crystal & space group & method & volume per atom [A^3/atom] & expt. \\
\hline
pyrite cobalt disulphide & - & BLYP & 15 & volume = 14.16 Å³/atom (295 K, diffraction) \\
CsSc(SeO3)2 & Pnma & HSE06+D3 & 17 & volume = 17.12 Å³/atom (298 K, diffraction) \\